formula	symmetry	case	observed	method	remark	ionization energy [eV]
ordered Sn0.5Ge0.5N(010) surface	#46	d_slab = 7.7 Å	-	HSE06+D3(BJ)	-	5.08
aluminium chloride (AlCl3)	-	Se replacing Cl (Se_Cl) in a sheet, 4.17% Se-doped, at an in-plane biaxial strain of +1%	-	PBEsol	-	7.17
In2AlP3	Imm2	(010) surface, 12.2 Å film	-	PBE+D3(BJ)	-	5.21
In2AlSb3(100) surface	#119	d_slab = 6.8 Å	-	HSE06	-	5.06
TaWN2(11-20) surface	#156	d_slab = 6.1 Å	-	r2SCAN	-	3.82
MoS2	-	sheet	-	PBEsol	-	5.97
1T-tin(IV) selenide	#164	free-standing 2D crystal, 2-layer stack	-	vdW-DF-cx	-	6.03
AlBN2(11-20) surface	#156	d_slab = 7.1 Å	-	LDA	-	5.24
CdZnTe2	P3m1	(11-20) surface, 8.8 Å film	-	LDA	-	5.60
SnSi2(100) surface	#141	hydrogen-terminated film, 8.2 Å thick	-	RPBE	-	4.27
Ga6Se5S	-	free-standing 2D crystal	-	PBEsol	doubtful	5.98
antimony(III) telluride (Sb2Te3)	#62	free-standing 2D crystal, 2-layer stack	-	PBE0@PBE	-	5.08
In2Ga2Te2SeS	-	free-standing 2D crystal	-	PBE+D3(BJ)	-	5.54
sinoite (disilicon dinitride oxide)	-	(010) facet, d_slab = 5.5 Å	-	PBE	-	6.56
mercuric sulfide (HgS)	#186	(10-10) facet, d_slab = 7.2 Å	HgS (phase not stated): ionisation energy 5.9 eV (photoelectric threshold)	LDA	-	4.97
NaBeAs(11-20) surface	#194	d_slab = 5.7 Å	-	r2SCAN	-	4.67
B2NP(11-20) surface	#160	d_slab = 8.7 Å	-	LDA	-	5.06
rhombohedral Bi2Se3	R-3m	sheet, 2 layers	-	PBE+D3(BJ)	-	5.58
CaH2O2	#164	free-standing 2D crystal, 3-layer stack	-	PBE0@PBE	-	6.60
ordered GaTe0.5Se0.5	#160	free-standing 2D crystal, 1L	-	r²SCAN+D3(BJ)	doubtful	5.71
rock-salt KCl	Fm-3m	(001) surface, 18.7 Å film	KCl (Fm-3m): ionisation energy 8.6 eV (slow-electron absorption)	PBE+D3	-	6.26
ordered Zr0.75Ti0.25Se2	#25	free-standing 2D crystal, 1L	-	LDA	doubtful	5.73
wurtzite GaN	P63mc	(10-10) surface, 11.2 Å film	GaN (P63mc): ionisation energy 7.5 eV (p-type; sum of electron affinity and band gap)	SCAN	-	5.93
scotlandite (lead(II) sulfite)	-	(010) facet, d_slab = 10.8 Å	-	r2SCAN	-	6.35